{"compound": "gallium sulfide (GaS)", "space_group": "P6̄m2", "system": "2D sheet, 1 layer", "method": "HSE06@PBE", "calculated minimum direct band gap [eV]": 3.696, "measured": "bulk GaS (P63/mmc): smallest direct gap = 2.92 eV (modulated reflectance at room temperature)"}
{"compound": "Ba₂CuO₂Cl", "space_group": "R3̄m", "system": "neutral Cl vacancy, 24-atom cell", "method": "r²SCAN", "net magnetic moment of the simulation cell (spin only) [μB]": 0.998, "highest spin magnetic moment among all atomic sites [μB]": 0.013}
{"compound": "magnesium zinc oxide (MgZn₂O₃)", "space_group": "P3m1", "system": "(112̄0) surface plane, 8.2 Å film", "method": "HSEsol", "ionization energy [eV]": 6.73}
{"compound": "sodium zinc telluride (Na₂Zn₃Te₄)", "space_group": "P4̄3m", "method": "PW91", "reciprocal of the direction-averaged inverse hole effective mass [m₀]": 0.257}
{"compound": "GeSiO₄", "space_group": "Cmmm", "system": "(010) surface plane, 15.3 Å film", "method": "PBEsol", "surface energy [J/m^2]": 1.19}
{"compound": "lithium thallium telluride (Li₃TlTe₃)", "space_group": "Pm3̄m", "system": "Sn-on-Tl substitution, 1 in 4", "method": "r²SCAN", "lattice constant a [angstrom]": 5.986, "mean dopant-site bond length (CN = 6) [angstrom]": 2.906, "ΔV_atom/V_atom [%]": -0.568}
{"compound": "tin platinum sulfide (SnPt₂S₆)", "space_group": "P3̄1m", "system": "2D sheet, 2 layers", "method": "r2SCAN+D3(BJ)", "ionization energy [eV]": 6.48}
{"compound": "Ta₃Te₂S₄", "system": "2D sheet", "method": "PET-MAD-S 1.6 (machine-learned potential)", "remark": "doubtful: the cell and its end members may not have kept one structure", "ΔE_mix vs. isostructural 2D TaS₂ and 2D TaTe₂ [meV/atom]": -11.00}